Computed values

Within r2SCAN, TiRu<sub>2</sub>In in Fm-3m is found to have an E<sub>form</sub> of -0.4 eV/atom.
Within PBEsol, NaYS2 in I41/amd is found to have a cell volume per atom of 22 Å³/atom. Experimentally, NaYS2 (R-3m) has a volume of 22.49 Å³/atom (302 K, diffraction).